Calculated properties

[DFT (PBE)] Bi4Ti3O12 (space group No. 12), biaxial ε_∥ = +1.6%, (001) plane: volume = 13.7 Å³ per atom; vs observed: unstrained Bi4Ti3O12 (Fmmm): volume 12.97 Å³/atom (diffraction)
[DFT (PBEsol)] WO3 (space group No. 129): volume = 13.9 Å³ per atom; vs observed: volume 13.83 Å³/atom (diffraction)